{"compound": "CaMgAgY", "space_group": "F-43m", "system": "+2.4% uniaxial strain along [110]", "method": "r2SCAN meta-GGA", "lowest optical phonon at the zone centre (negative if imaginary) [cm⁻¹]": 60.95}
{"compound": "tetragonal NaMg₂AlS₄", "space_group": "I-42m, No. 121", "system": "+1.2% biaxial strain in the (100) plane", "method": "r2SCAN meta-GGA", "static dielectric constant": 6.4}
{"compound": "KIn2ClBr2", "space_group": "I4/mmm", "method": "r2SCAN meta-GGA", "mean electron effective mass [m_e]": 0.33}
{"compound": "rhombohedral Ba₂SiAl", "space_group": "R3m, No. 160", "method": "DFT (PBEsol)", "theoretical band gap [eV]": 0.00}
{"compound": "tetragonal HfThBr₈", "space_group": "I-4m2, No. 119", "method": "HSE06+BSE", "remark": "doubtful", "binding energy of the lowest direct exciton [eV]": 0.659, "refractive index at 589 nm with excitons": 2.361}
{"compound": "monoclinic GaB₃Sb₂As₂", "space_group": "Cm, No. 8", "system": "+1% uniaxial strain along [010]", "method": "r2SCAN meta-GGA", "volume [Å³/atom]": 18.2}
{"compound": "orthorhombic Al₂Ga₂N₂PAs", "space_group": "Fmm2, No. 42", "method": "SevenNet-l3i5 (machine-learned potential)", "formation energy [eV/atom]": -0.44}
{"compound": "KAg2PSe4", "space_group": "I-42m", "system": "on the lattice of KAg2PS4", "method": "WC", "theoretical smallest direct gap [eV]": 0.652}
{"compound": "CaSnTe2", "space_group": "P4/mmm", "system": "-1.5% biaxial strain in the (001) plane", "method": "SOGGA11", "volume [Å³/atom]": 30.7}
{"compound": "tetragonal AgCuSn", "space_group": "I4mm, No. 107", "method": "PET-OMAD-S (machine-learned potential)", "lowest optical phonon at the zone centre (negative if imaginary) [cm⁻¹]": 92.85}
{"compound": "rhombohedral NiGaF₆", "space_group": "R-3, No. 148", "method": "DFT (PBEsol)", "remark": "doubtful", "volume [Å³/atom]": 11.2}
{"compound": "wolframite-type nickel molybdate", "system": "-1.2% uniaxial strain along [100]", "method": "r²SCAN+rVV10", "remark": "not the ground state", "largest spin moment on one atom [μB]": 1.666, "lab value": "unstrained NiMoO4 (C2/m): ordered moment = 1.62 μB (for Ni, 1.5 K, neutron powder diffraction)"}
{"compound": "SnHfO3", "space_group": "R3m", "method": "HSE06+BSE", "refractive index at 589 nm with excitons": 2.458}
{"compound": "monoclinic HgIn₂TeSe₃", "space_group": "Cm, No. 8", "method": "DFT (PBEsol)", "theoretical band gap [eV]": 0.44}
{"compound": "hexagonal Zr₂S", "space_group": "P6₃/mmc, No. 194", "system": "-0.75% uniaxial strain along [0001]", "method": "GFN1-xTB (tight binding)", "volume [Å³/atom]": 24.7}
{"compound": "TaNi5", "space_group": "F-43m", "system": "+2.4% uniaxial strain along [111]", "method": "optB88-vdW", "density of states within about 0.2 eV of the Fermi level [states/eV per atom]": 0.749}